Simulation summary

Task: estimate the WC result for CuAu-ordered InAgSe2 in P-4m2, #115.
Answer: volume 27.3 Å³ per atom
In experiments on InAgSe2 (I-42d), the volume is 27.00 Å³/atom (diffraction).

Task: estimate the GGA-PBEsol result for rhombohedral Hg6SSe5 in R3, #146.
Answer: lowest optical phonon at the zone centre (negative if imaginary) 20.70 cm⁻¹